We ran PBE on pseudobrookite Fe2TiO5 (remark: not the ground state) and found that its unit-cell parameter a is 3.731 Å, its cell parameter along the b axis is 10.01 Å, its cell length c is 10.14 Å, its crystal density is 4.203 g/cm³, its ⟨d_NN⟩ is 1.929 Å and its smallest interatomic separation is 1.890 Å. In the lab, it shows a = 3.732, b = 9.812 Å (pseudobrookite, orthorhombic, Fe/Ti disordered, single crystal, Cmcm setting, diffraction, on the paper's own axes) and a density of 4.36 g/cm³ (pseudobrookite).
When the trigonal Al2NP (11-20) surface in No. 156 (7.0 Å thin film) is calculated with PBE, the VBM depth below vacuum is 5.32 eV.
We ran rSCAN on neutral S_Te in a sheet of Y2Te2S (35-atom cell, μ_i = μ_i(pure element)) (remark: doubtful: it includes the strain energy of another functional's geometry) and found that its ΔE_f is -1.36 eV.
We ran PBEsol on a neutral Sn vacancy (site 1 of 2) in Sn3GeO8 in Cmmm (24-atom cell, from the pure elements) and found that its ΔE_f is 11.71 eV.
When NaLiHfWO6 in R3 is calculated with PET-OMat-S (machine-learned potential), the θ_D^el is 487.6 K.
We ran PBE on hexagonal ordered Hf0.5Zr0.5 in No. 187 and found that its unit-cell parameter a is 3.219 Å and its cell length c is 5.120 Å.
When sulvanite-type Cu3TaS4 is calculated with PBEsol, the formation enthalpy is -0.63 eV/atom.
When the cubic Fe (111) surface in No. 225 (7.9 Å thin film) is calculated with LDA (remark: doubtful), the γ_surf is 3.60 J/m^2. In experiments on Fe (δ, Im-3m), the mean surface energy is 2.08 J/m² (polycrystal).